First-principles data

crystal  symmetry  observed  method  atomic volume [Å³ per atom]
orthorhombic CaCO₃  Pnma, No. 62  volume = 11.35 Å³/atom (diffraction)  DFT-PBEsol  12.3
GeTaCSn  P3m1  -  PET-OMat-S (machine-learned potential)  18.9